compound; symmetry; system; functional; remark; result; expt.
wurtzite ZnS; -; -; PBEsol+D3(BJ); -; direction-averaged hole mass mh (harmonic mean) 0.449 m_0; hole mass 1.4 m_e (along c, top)
TiO2; No. 225; on the lattice of ZrO2; DFT-PBEsol; -; theoretical smallest direct gap 1.406 eV; unstrained TiO2 (anatase, I41/amd): smallest direct gap 3.5 eV
Cd5HgSe6; No. 156; -; DFT-PBEsol; doubtful: the gap is so narrow that the bands may be crossed or inverted; theoretical smallest direct gap 0.126 eV; -
PbSi3C4; No. 156; +1.5% uniaxial strain along [11-20]; GFN1-xTB (tight binding); -; "strain energy per atom 2.558 meV atom⁻¹; uniaxial stress (tension positive) 4.311 GPa"; -